DFT results

GGA-PBEsol gives a nanosheet of magnesium oxide an ionization energy of 5.28 eV.

HSE06@PBE predicts that Ga6P5As [#115] (-1% uniaxial deformation along [100]) has a calculated band gap of 2.00 eV.

HSE06@PBE predicts that NaBiS2 [I41/amd] has a calculated band gap of 1.17 eV. Measurements on NaBiS2 (alloy, Fm-3m) find a band gap of 1.4 eV (nanostructure, optical absorption).

HSE06 predicts that BaPbZr2O6 [Pmm2] (-1.5% biaxial strain in the (100) plane) has a calculated smallest direct gap of 5.087 eV.